First-principles data

tetragonal ZrNi$_{4}$As$_{2}$ (P4$_{2}$/mnm, tetragonal); DFT-PBE; calculated band gap: 0.00 eV
SO2 (Aea2); DFT-HSE06; calculated band gap: 4.10 eV
orthorhombic La$_{2}$CuSbS$_{5}$ (Ima2, orthorhombic); DFT-HSE06; calculated band gap: 2.36 eV [observed: band gap 2.06 eV]
RbAu (Fm-3m); DFT-HSE06; calculated band gap: 2.64 eV
trigonal NaLuW (P$\bar{3}$m1, trigonal); DD-r2SCANH with spin-orbit coupling; calculated band gap: 7.99 eV
hexagonal HfPdGa (P$\bar{6}$2c, hexagonal); DFT-r2SCAN; calculated band gap: 0.00 eV
ScMnAl (P4122); DFT-r2SCAN; calculated band gap: 0.00 eV
rhombohedral MnCrO$_{3}$ (R3, rhombohedral); r2SCAN+U; calculated band gap: 0.89 eV
orthorhombic Y$_{2}$ZrO$_{5}$ (Cmc2$_{1}$, orthorhombic); DFT-HSE06; calculated band gap: 6.16 eV
LiGaGe (P63mc); DFT-PBE; calculated band gap: 0.00 eV
orthorhombic BaCdOS (Pnma, orthorhombic); DFT-HSE06; calculated band gap: 3.06 eV
hexagonal BaHfCl$_{6}$ (P6$_{3}$/m, hexagonal); DFT-HSE06; calculated band gap: 5.38 eV
orthorhombic Cs$_{3}$Au$_{2}$Br (Cmcm, orthorhombic); DFT-HSE06; calculated band gap: 1.90 eV
orthorhombic Cu$_{2}$SiTe$_{3}$ (Imm2, orthorhombic); DFT-HSE06; calculated band gap: 0.00 eV
tetragonal ZrNi$_{4}$P$_{2}$ (P4$_{2}$/mnm, tetragonal); DFT-HSE06; calculated band gap: 0.00 eV
monoclinic MgGaO(PO$_{4}$) (C2/m, monoclinic); DFT-r2SCAN; calculated band gap: 4.81 eV
orthorhombic SrHf$_{2}$O$_{4}$F$_{2}$ (Pbcn, orthorhombic); r2SCAN+rVV10; calculated band gap: 5.72 eV
(C4H6O4)(Br2) (P-1); r2SCAN+D4; calculated band gap: 2.74 eV
monoclinic dithallium chromate (C2/m, monoclinic); DFT-PBE; calculated band gap: 2.15 eV
layered perovskite NaLaTiO$_{4}$; DFT-HSE06; calculated band gap: 4.25 eV
monoclinic KSbSe$_{2}$ (C2/c, monoclinic); DD-r2SCANH with spin-orbit coupling; calculated band gap: 2.07 eV
tetragonal Ca$_{7}$SiSb$_{2}$O$_{2}$ (I4/mmm, tetragonal); DFT-HSE06; calculated band gap: 0.90 eV
orthorhombic CaReMnB$_{6}$ (Imm2, orthorhombic); DFT-PBE; calculated band gap: 0.00 eV
rhombohedral ReOs$_{3}$Si$_{3}$As (R3, rhombohedral); DFT-HSE06; calculated band gap: 1.12 eV